Task: estimate the GGA-PBEsol result for tetragonal titanium cobalt antimonide (TiCoSb) (P4/nmm).
Answer: frequency of the lowest Γ-point optical mode (negative values denote imaginary frequencies) 87.45 cm-1

Q: What does HSE give for monoclinic yttrium orthotantalate (YTaO4) (P2/c) (using the LaTaO4 cell parameters)?
A: The computed energy gap is 5.6 eV.
In the lab, YTaO4 (P2/c) shows an optical gap of 5.1 eV (at an unstated temperature, from absorption and luminescence, on a powder).

Q: What does r²SCAN give for triclinic RbCdSbBr3Cl3 (P1) (uniaxially strained by -1.6% along [100])?
A: The computed energy gap is 3.4 eV.

Q: What does HSE give for tetragonal CaRhCoP2 (I-4m2)?
A: The frequency of the lowest Γ-point optical mode (negative values denote imaginary frequencies) is -288.5 cm-1.

Q: What does PET-OMat-S (machine-learned potential) give for tetragonal BaYSb (P4/nmm)?
A: The frequency of the lowest Γ-point optical mode (negative values denote imaginary frequencies) is 53.21 cm-1.

Task: estimate the HSE result for rhombohedral ordered In0.75Al0.25N (R3m).
Answer: ΔEf -0.2 eV atom⁻¹

Q: What does GW (G0W0 from r2SCAN) give for tetragonal SiS2 (I-42d) (+1.6% biaxial strain in the (001) plane)?
A: The computed energy gap is 4.8 eV.

Q: What does rev-vdW-DF2 give for orthorhombic ferric niobate (FeNbO4) (F222)?
A: The maximum site-projected spin moment is 3.674 μ_B.

Q: What does SCAN give for monoclinic KPS (P21/m)?
A: The ΔEf is -0.8 eV atom⁻¹.

Task: estimate the HSE result for monoclinic GaB3N4 (Pm) (remark: without LO-TO splitting).
Answer: top zone-centre optical mode 1266 cm-1

Task: estimate the GW (G0W0 from r2SCAN) result for tetragonal ordered CuGa0.5Al0.5S2 (I-42m).
Answer: computed energy gap 1.8 eV

Q: What does r2SCAN+D3(BJ) give for Mg2ZnN2 (I4/mmm) (at 4 GPa)?
A: The computed direct band gap is 0.721 eV.

Q: What does r²SCAN give for tetragonal BaLuF5 (P4/mmm)?
A: The hole effective mass (harmonic mean over directions) is 2.659 m_0.

Q: What does SevenNet-l3i5 (machine-learned potential) give for monoclinic ordered Ge0.5Sn0.5S0.75Se0.25 (Cm)?
A: The shear modulus (VRH average) is 14.11 GPa, the aggregate Young's modulus Y (VRH) is 37.00 GPa, the Voigt-Reuss-Hill Poisson ratio ν_VRH is 0.311, the vL (polycrystal) is 3.295 km/s, the polycrystalline shear wave velocity is 1.724 km/s and the θD from elastic constants is 198.0 K.

Task: estimate the vdW-DF-cx result for KVBr6 (C2/m) (remark: doubtful: the gap is so narrow that the bands may be inverted).
Answer: CBM effective mass 2.02 m_0

Task: estimate the r²SCAN result for tetragonal ZnAl2GeN4 (I-42m).
Answer: average lattice thermal conductivity at 300 K 77.51 W/mK, κL (⊥ c, 300 K) 81.10 W/mK and mean phonon thermal conductivity κph at 300 K, excluding phonon-isotope scattering 85.41 W/mK

Task: estimate the GGA-PBEsol result for orthorhombic Ga2Sb4N3As3 (Pmm2) (remark: without LO-TO splitting).
Answer: top zone-centre optical mode 457 cm-1

Task: estimate the HSE result for La4Hf (R-3m) (at 2 GPa).
Answer: computed energy gap 0.0 eV

Task: estimate the rVV10 result for tetragonal Cu2VTe4 (P-42m).
Answer: atomic volume 28 Å³/atom

Q: What does GGA-PBEsol give for trigonal B4N2PAs (P3m1)?
A: The density of states N(E) averaged over approximately EF ± 0.2 eV is 0.037 states/eV per atom, the shear modulus (VRH average) is 151.9 GPa, the aggregate Young's modulus Y (VRH) is 364.8 GPa, the single-crystal elastic constant C11 is 358.4 GPa, the single-crystal elastic constant C12 is 109.1 GPa and the single-crystal elastic constant C13 is 77.71 GPa.

Task: estimate the PET-OMat-S (machine-learned potential) result for trigonal Ta2Ru (P-3m1).
Answer: ΔEf -0.3 eV atom⁻¹

Task: estimate the rev-vdW-DF2 result for monoclinic BaRuCdH6 (Cm).
Answer: computed energy gap 0.9 eV

Q: What does GGA-PBEsol give for hexagonal ZrNiSi (P63mc) (remark: without LO-TO splitting)?
A: The top zone-centre optical mode is 362 cm-1.

Q: What does rVV10 give for monoclinic TiPtSSe3 (Pm) ((100) biaxial strain, ε = -0.75%)?
A: The frequency of the lowest Γ-point optical mode (negative values denote imaginary frequencies) is 89.15 cm-1.

Q: What does GGA-PBEsol give for K3Na6AsP2 (Immm)?
A: The computed energy gap is 0.8 eV.

Q: What does r2SCAN+D3(BJ) give for orthorhombic RuNO2F6 (Cmmm) (at 1.5 GPa)?
A: The a-axis length is 6.777 Å, the lattice constant b is 6.530 Å, the lattice parameter c is 5.448 Å, the ρ is 3.596 g/cm3, the mean nearest-neighbor separation is 1.638 Å and the min. N–1NN distance is 1.114 Å.

Task: estimate the SevenNet-l3i5+D3(BJ) (machine-learned potential) result for Rh4Sb3AsSe4 (R3).
Answer: shear modulus (VRH average) 38.13 GPa, aggregate Young's modulus Y (VRH) 103.7 GPa, highest phonon frequency at q = 0 for the cell used in the calculation 219.4 cm-1, energy relative to the composition-weighted average of RhSbSe and RhAsSe in their P213 forms 10.34 meV/atom, Voigt-Reuss-Hill Poisson ratio ν_VRH 0.360 and vL (polycrystal) 4.543 km/s

Q: What does MS-PBEl give for Pt2CuAl (P4/mmm)?
A: The ΔEf is -0.8 eV atom⁻¹.

Q: What does HSE give for monoclinic ordered Ga0.5Al0.5Sb (P2/m)?
A: The computed direct band gap is 0.536 eV.

Task: estimate the r²SCAN result for NbSe (P-6m2) (on the lattice of NbS).
Answer: frequency of the lowest Γ-point optical mode (negative values denote imaginary frequencies) 317.4 cm-1

Q: What does HISS give for WPtCu (P4/nmm)?
A: The atomic volume is 14 Å³/atom.

Task: estimate the HSE result for rhombohedral Mo2CrMn3 (R-3m).
Answer: frequency of the lowest Γ-point optical mode (negative values denote imaginary frequencies) 90.52 cm-1